{"compound": "Ba1 Cu1 La1 S3", "space_group": "Cmcm, No. 63", "method": "r2SCAN meta-GGA", "magnetic moment [μB per atom]": 0.00}
{"compound": "BaSn2SeI4", "space_group": "I4/mcm", "method": "r2SCAN+rVV10", "density [g/cm³]": 5.71, "energy above competing phases [meV/atom]": 66, "cohesive energy [eV/atom]": 3.24}
{"compound": "Li2As", "space_group": "P-62c", "method": "r2SCAN meta-GGA", "volume [Å³ per atom]": 15.6}
{"compound": "Ca1 Lu2 Pb1 Po2", "space_group": "P-3m1, No. 164", "method": "GGA-PBEsol", "magnetic moment [μB per atom]": 0.00}
{"compound": "bismuth iridate pyrochlore", "method": "r2SCAN meta-GGA", "density [g/cm³]": 11.01, "energy above competing phases [meV/atom]": -9, "cohesive energy [eV/atom]": 4.63, "states at Fermi level [per eV per atom]": 0.37}
{"compound": "ZrAs (zirconium monoarsenide)", "space_group": "P63/mmc, No. 194", "method": "r2SCAN meta-GGA", "density [g/cm³]": 6.74, "energy above competing phases [meV/atom]": 34, "cohesive energy [eV/atom]": 5.58, "states at Fermi level [per eV per atom]": 0.46}
{"compound": "Rb2Cd3O4", "space_group": "C2/c", "method": "r2SCAN meta-GGA", "density [g/cm³]": 5.61, "energy above competing phases [meV/atom]": 4, "cohesive energy [eV/atom]": 3.04}
{"compound": "rhombohedral K2Sn2O3", "method": "r2SCAN+rVV10", "formation energy [eV per atom]": -1.63}
{"compound": "BiSCl (bismuth sulfochloride)", "space_group": "Pnma, No. 62", "method": "r2SCAN meta-GGA", "electron effective mass [electron masses]": 0.33}
{"compound": "F2 I2 O6 Sn1", "space_group": "P21, No. 4", "method": "HSE06 hybrid DFT", "calculated band gap [eV]": 4.98, "expt.": "band gap = 4.08 eV"}
{"compound": "Cu4 Rb1 Se3", "space_group": "P4/mmm, No. 123", "method": "r2SCAN meta-GGA", "formation energy [eV per atom]": -0.45}
{"compound": "Cd1 La2 Rh2", "space_group": "P4/mbm, No. 127", "method": "r2SCAN+rVV10", "formation energy [eV per atom]": -0.65}